Computed values

CoPtPdSi3 in P4mm, at 20 GPa / AM05 / electronic density of states near the Fermi level (within about 0.2 eV) 0.455 states/eV per atom
LaFe4Al8 in I4/mmm, spins alternating (110) planes / PBEsol / net magnetization 0.0 μ_B/atom
ZrRuSi in P-62m / r2SCAN / atomic volume 16 A^3/atom [measured: volume 15.78 Å³/atom (diffraction)]
baddeleyite-type TaNO / optB86b-vdW / theoretical electronic band gap 2.0 eV [measured: band gap 2.5 eV (approximate value)]
LaIrCu in Imma / r2SCAN+SOC (remark: doubtful: it includes the strain energy of another functional's geometry) / enthalpy of formation -0.5 eV atom⁻¹
Rh4NiCu5 in P3m1 / HISS / net magnetization 0.5 μ_B/atom
GdZn2SiGe in I4mm / PBEsol / electronic density of states near the Fermi level (within about 0.4 eV) 0.571 states/eV per atom / spin polarization near the Fermi level -41.97 % / largest atomic spin magnetic moment 6.743 μ_B / energy relative to the ordered P4/mmm structure 5.058 meV per atom
LuLiSn2 in P4/nmm / PBEsol / electronic density of states near the Fermi level (within about 0.2 eV) 0.493 states/eV per atom
Fe2Ir5Ni2Si in P4/mmm / PBEsol / mass density 16.38 g/cm³ / ⟨dNN⟩ 2.516 Å / lattice parameter a 2.674 Å / unit cell dimension c 17.28 Å / average Ir-site bond length (12 nearest neighbors) 2.599 Å
nickeline (NiAs) in P63/mmc, +1.5% biaxial strain in the (0001) plane / LDA (remark: without LO-TO splitting) / highest optical phonon frequency at Γ 311 cm-1
Cd2HgZnS4 in Pm, (001) plane strained biaxially by +3%, remaining dimensions unchanged / HSE06@PBE / theoretical electronic band gap 1.5 eV
Fe5RhPt2 in I4/mmm / PBEsol / atomic volume 13 A^3/atom
MnCo3Al2 in P-3m1, uniaxial [0001] strain of +3%, laterally clamped / PBEsol / electronic density of states near the Fermi level (within about 0.4 eV) 0.648 states/eV per atom / spin polarization near the Fermi level 50.31 % / largest atomic spin magnetic moment 2.738 μ_B / tension-positive uniaxial stress 10.75 GPa
BaZn2As2 in P-3m1, +2% equibiaxial strain in (0001) / LDA / atomic volume 24 A^3/atom [measured: unstrained BaZn2As2 (Pnma): volume 23.19 Å³/atom (diffraction)]
Zn2Pb2AsP2Sb in P1 / PET-MAD-S 1.6 (machine-learned potential) / isotropic shear modulus μ (Hill approximation) 26.71 GPa / polycrystalline Young's modulus (Hill) 68.97 GPa / Poisson's ratio (Hill) 0.291 / vL (polycrystal) 3.798 km/s / polycrystalline transverse sound velocity 2.062 km/s / Debye temperature derived from elastic moduli 229.6 K
BaSrZr2O6 in P4/mmm / PBEsol+U / average electron effective mass 0.48 mₑ